HSE06 gives Rb2CdSnTe4 [I-42m] a theoretical min. direct gap of 1.83 eV and a theoretical band gap including spin-orbit coupling of 1.27 eV.
HSE06 predicts that CaMgS2 [R-3m] has a theoretical min. direct gap of 4.77 eV.
HSE06 gives LiInS2 [Pna21] a theoretical min. direct gap of 3.32 eV and a theoretical band gap including spin-orbit coupling of 3.29 eV. Measurements on it find a band gap of 3.72 eV (orthorhombic wurtzite-type (beta-NaFeO2 type), single crystal, 80 K, optical absorption edge) and a band gap of 3.6 eV.
HSE06 gives VBO4 [I-4] a theoretical min. direct gap of 4.55 eV.
HSE06 gives Ca₂Hf₃O₈ [C2/m] a theoretical min. direct gap of 5.96 eV and a theoretical band gap including spin-orbit coupling of 5.82 eV.
HSE06 predicts that zinc metagermanate ilmenite has a theoretical min. direct gap of 4.61 eV.
HSE06 gives V₂Mo₂O₁₁ [R3̄m] a theoretical min. direct gap of 1.76 eV.
HSE06 predicts that barium aluminate [P2₁2₁2₁] has a theoretical min. direct gap of 5.87 eV. In experiments on BaAl2O4 (P63), the band gap is 5.8 eV (approximate).
HSE06 predicts that Te₂SeO₇ [Pmn2₁] has a theoretical min. direct gap of 4.69 eV.
HSE06 gives K₂Zn₂O₃ [P2₁/c] a theoretical min. direct gap of 3.15 eV.
HSE06+D3 predicts that tetragonal BiOI [P4/nmm] has a theoretical min. direct gap of 2.60 eV, a theoretical band gap including spin-orbit coupling of 1.96 eV, a ρ of 8.39 g/cm^3 and a decomposition energy (negative if stable) of -55 meV/atom. When BiOI (P4/nmm) is measured, the smallest direct gap is 1.94 eV (298 K, optical absorption), the band gap is 1.89 eV and the density is 7.922 g/cm³.
HSE06 gives InSbSe [Pnma] a theoretical min. direct gap of 1.60 eV and a theoretical band gap including spin-orbit coupling of 1.39 eV.
r²SCAN predicts that HfZr2Se6 [P-3m1] has a theoretical min. direct gap of 1.42 eV.
HSE06 predicts that BaGa₂Te₂Se₂ [Cccm] has a theoretical min. direct gap of 1.92 eV and a theoretical band gap including spin-orbit coupling of 1.69 eV.
r2SCANh gives Na2PdSe2 [Cmc21] a theoretical min. direct gap of 2.04 eV, a theoretical band gap including spin-orbit coupling of 1.51 eV, a ρ of 4.60 g/cm^3 and a decomposition energy (negative if stable) of -42 meV/atom.
HSE06 gives K2Sn2Se5 [C2/c] a theoretical min. direct gap of 1.84 eV and a theoretical band gap including spin-orbit coupling of 1.63 eV.
HSE06 gives AgIn₂AsTe₂ [I4̄m2] a theoretical min. direct gap of 0.52 eV.
HSE06 predicts that Ba₄TiAs₄ [P4̄3n] has a theoretical min. direct gap of 1.62 eV and a theoretical band gap including spin-orbit coupling of 1.55 eV.
r2SCAN+U gives Ca₁₂Fe₈Zr₇SnSi₄O₄₈ [P1̄] a theoretical min. direct gap of 3.28 eV and a theoretical band gap including spin-orbit coupling of 3.25 eV.
HSE06 predicts that MgZrN2 [R-3m] has a theoretical min. direct gap of 3.17 eV and a theoretical band gap including spin-orbit coupling of 2.02 eV.
HSE06 gives KGe₂N₃ [Cmc2₁] a theoretical min. direct gap of 3.33 eV.
HSE06 gives Ag₂Zn(CO₃)₂ [R3̄] a theoretical min. direct gap of 3.53 eV, a theoretical band gap including spin-orbit coupling of 3.08 eV, a ρ of 5.33 g/cm^3 and a decomposition energy (negative if stable) of 39 meV/atom.
r2SCAN+U gives Zn₂Mn₃O₈ [P4₃32] a theoretical min. direct gap of 1.84 eV.
HSE06 gives Hf₃SnO₈ [I4̄2m] a theoretical min. direct gap of 5.60 eV.